Calculated properties

formula & symmetry & experimental value & theory & remark & result \\
\hline
AlB2-type MnB2 & P6/mmm & saturation moment per atom 0.0833 μB (AlB2 type, bulk magnetic measurements) & HSE06 & in its own antiferromagnetic order & net magnetic moment 0.0 μB/atom \\
monoclinic ICl & P2₁/c, no. 14 & volume 35.72 Å³/atom (diffraction) & revTPSS & it relaxed far from the starting structure & volume 59 Å³/atom \\
KCu4AsS4 & P21 & volume 19.65 Å³/atom (293 K, diffraction) & HSE06 & - & volume 20 Å³/atom \\
senarmontite (Sb₂O₃) & - & volume 17.34 Å³/atom (diffraction) & MS2 & - & volume 18 Å³/atom \\
rock-salt KCl & Fm-3m & formation enthalpy -436.75 kJ/mol (298.15 K) & r²SCAN+D3 & - & formation energy -2.3 eV/atom \\
brucite (Mg(OH)₂) & - & bulk modulus 42 GPa (quasi-hydrostatic compression) & r²SCAN+rVV10, Reuss's bound, as under hydrostatic pressure & - & bulk modulus 55 GPa \\
cotunnite-type SnCl2 & Pnma & a = 7.793, b = 4.43, c = 9.207 Å (diffraction, on the paper's own axes) & HSE06 & - & lattice constant a 8.203 Å; lattice constant b 4.270 Å; lattice constant c 10.339 Å \\
beta-AgI & P6₃mc, no. 186 & volume 34.03 Å³/atom (diffraction) & HSEsol & - & volume 34 Å³/atom \\